DFT results

rock-salt SnSb in Fm-3m ([001] axis strained by +1%, remaining dimensions unchanged) was studied in DFT (LDA), where its theoretical band gap equals 0.00 eV. In experiments on unstrained SnSb (alloy, R-3m), the band gap is 0 eV (metallic, no gap). Within DFT-r2SCAN, Ga1 Lu1 O3 in P63/mmc is found to have a theoretical band gap of 2.96 eV. K4 O4 Sn1 in P-1 (under biaxial strain of -0.5% in the (001) plane) was studied in HSE06@PBE, where its theoretical band gap equals 4.09 eV. Within DFT-PBE, Hf1 O4 W1 in Cmmm (lattice fixed to that of WTiO4) is found to have a theoretical band gap of 0.00 eV. Within HSE06@PBE, Al1 In1 O3 in Cm is found to have a theoretical band gap of 3.61 eV. C1 N3 Ti8 in C222 (under biaxial strain of +1.2% in the (001) plane) was studied in MS2, where its theoretical band gap equals 0.00 eV. Al1 As2 Nb1 in P3m1 (external pressure of 12 GPa) was studied in DFT-PBEsol, where its theoretical band gap equals 0.00 eV. Within HSE06@PBE, Bi2 Sb2 Sn1 Te7 in P-3m1 (remark: doubtful: the step to a band edge, which was taken from another method's bands, may not hold here) is found to have a theoretical band gap of 0.29 eV.